DFT results

We ran HSE06, on the structure from r2SCAN, of the electrons alone, at long wavelengths on ordered Mg$_{0.25}$Zn$_{0.75}$O (Cm) and found that its n (HSE06) is 1.863 and its HSE06 birefringence is 0.016.
When CSnTiV (P6$_3$mc) is calculated with r2SCAN+rVV10, the bulk modulus B is 151 GPa.
When a (12$\bar{3}$2) slab of Co$_{12}$Mn$_5$Y$_2$ (R$\bar{3}$m) is calculated with r²SCAN, the γ$_{surf}$ is 1.88 J/m².
When AlB (R$\bar{3}$m) is calculated with r²SCAN, the net magnetization is 0.00 μB/atom.
When CaCu$_4$La (Immm) is calculated with r²SCAN, the volumetric mass density is 5.98 g/cm3, the E$_{hull}$ (compound itself excluded from the hull) is 16 meV atom⁻¹, the cohesive energy per atom is 3.74 eV/atom and the D(E$_F$) is 0.60 per eV per atom.
When O$_5$PaRb$_4$ (I4) is calculated with r²SCAN, the mean atomic volume is 21.3 Å³ per atom.
When lanthanum copper oxysulfide (P4/nmm) is calculated with Boltzmann equation in r2SCAN, the mean relative phonon linewidth at 300 K (r2SCAN) is 13.1 %.
When Cu$_2$LiS$_4$Sb (I$\bar{4}$2m) is calculated with r²SCAN, the lattice thermal conductivity along the a axis at 300 K from the Boltzmann transport equation with r2SCAN is 4.66 W/(m·K), the component of the lattice thermal conductivity tensor along b at 300 K (DFT-r2SCAN, BTE) is 4.66 W/(m·K), the κ$_{ph}$ ∥ c (300 K, BTE, r2SCAN) is 5.05 W/(m·K), the MFP below which phonons contribute 50% of κ$_{lat}$ at 300 K (r²SCAN, BTE) is 116.0 nm, the Tr(κ$_L$)/3 of the isotopically pure material at 300 K (BTE, r2SCAN functional) is 4.82 W/(m·K) and the relative weight of four-phonon processes in the scattering of heat-conducting phonons at 300 K (r2SCAN Boltzmann transport) is 15.7 %.
We ran r²SCAN on In$_3$S$_2$Se$_2$ (C2/m) and found that its root-mean-square Fermi speed ⟨v_F²⟩^(1/2) is 7.93 10⁵ m/s, its ω$_p$ (E ∥ a) is 1.74 eV, its plasma frequency along the b axis is 4.04 eV and its Drude plasma frequency for E ∥ c is 4.00 eV.
When Ir$_2$MgSc$_3$ (P4/mmm) is calculated with r²SCAN, the computed band-gap energy is 0.00 eV.
We ran r2SCAN+U on the (01-1) surface of SrMgMn(PO4)2 (P-1) and found that its E$_{vac}$ − E$_{VBM}$ is 6.18 eV.
We ran Boltzmann equation in r2SCAN+U on MgNi$_4$O$_8$ (R$\bar{3}$m) and found that its proportion of κ$_{lat}$ due to intermode phonon tunnelling at 300 K (Boltzmann transport, r²SCAN+U) is 1.08 % and its mean relative phonon linewidth at 300 K (BTE, r2SCAN+U) is 0.64 %.
We ran r²SCAN on a (112) slab of Al$_4$ScV$_2$ (I4/mmm) and found that its E$_{vac}$ − E$_F$ is 4.14 eV.
We ran strained cells' levels (r2SCAN, without spin-orbit coupling) on ordered Mg$_{0.2}$Hg$_{0.4}$Cd$_{0.4}$Te (I$\bar{4}$m2) and found that its conduction-band deformation potential is 4.8 eV.
When MgZrNb2O8 (P2) is calculated with HSE, the computed direct gap E$_g$^dir is 4.87 eV and the computed band gap with SOC is 4.87 eV.
When a (10$\bar{1}$0) slab of WC-type hafnium monosulfide is calculated with r²SCAN, the γ$_{surf}$ is 1.75 J/m².
When (H3O)2TiF6 (P321) is calculated with HSE, the computed direct gap E$_g$^dir is 7.12 eV.
When Ca4Ta2O9 (P-3c1) is calculated with G0W0 with spin-orbit coupling, the computed band-gap energy is 7.02 eV.
We ran r2SCAN+U+rVV10 on a (0001) slab of ilmenite-type sodium manganese trichloride and found that its E$_{vac}$ − E$_{VBM}$ is 7.58 eV.
When α-cadmium chromate is calculated with BSE on r2SCAN, the O K-edge linear dichroism is 3.36 Mb and the Bethe-Salpeter exciton binding energy E$_b$ of the first O 1s absorption peak is 2.8 eV.
When BiO$_4$Sc (P2/c) is calculated with r2SCANh, the mean atomic volume is 12.5 Å³ per atom.
We ran HSE on Ga$_4$O$_9$Sr$_3$ (Cmm2) and found that its mean atomic volume is 14.6 Å³ per atom.
When Ag$_2$BeSe$_4$Sn (I$\bar{4}$2m) is calculated with r2SCAN+rVV10, the mean atomic volume is 24.1 Å³ per atom.
When Ni$_5$Se$_2$Sn (I4/mmm) (gap: HSE06, wavelength: 193, period: 100, width: 30, height: 150) is calculated with an index that was given by hand (remark: with an index that was given by hand), the ER of the wire-grid polarizer (WGP) at 193 nm is 15.3 dB, the wire-grid transmission for the passed polarisation at 193 nm is 26 %, the refractive index n of the film at 193 nm is 1.34 and the film k at 193 nm is 1.76.
Experiment gives PtTe2 (P-3m1) a density of 10.16 g/cm³ (moncheite). We ran r2SCAN+D4 on PtTe2 (P-3m1) and found that its volumetric mass density is 9.91 g/cm3, its E$_{hull}$ (compound itself excluded from the hull) is -81 meV atom⁻¹ and its D(E$_F$) is 0.40 per eV per atom.
When S$_6$Ti$_3$Tl (P$\bar{3}$m1) is calculated with r²SCAN, the mean atomic volume is 20.5 Å³ per atom.
We ran r²SCAN on CdTe$_3$Zn$_2$ (Cc) and found that its highest principal lattice thermal conductivity (LTC) at 300 K from an r2SCAN phonon BTE calculation is 6.38 W/(m·K).
We ran r²SCAN on the (011) surface of orthorhombic CrVO4 (Cmcm) and found that its E$_{vac}$ − E$_{VBM}$ is 6.76 eV.
Measurements on BeCo (Pm-3m) find a volume of 8.85 Å³/atom (diffraction). We ran r²SCAN on CsCl-type BeCo and found that its mean atomic volume is 8.5 Å³ per atom.
When SrZr(BO3)2 (R-3) is calculated with r²SCAN, the largest principal value of the lattice thermal conductivity tensor at 300 K calculated with the r²SCAN functional is 5.21 W/(m·K).
When Ge$_3$LiSbTe$_5$ (R3m) is calculated with HSE, the computed direct gap E$_g$^dir is 1.17 eV and the computed band gap with SOC is 0.72 eV.
We ran r2SCANh on tin niobate (C2/c) and found that its ε(0) is 136.9.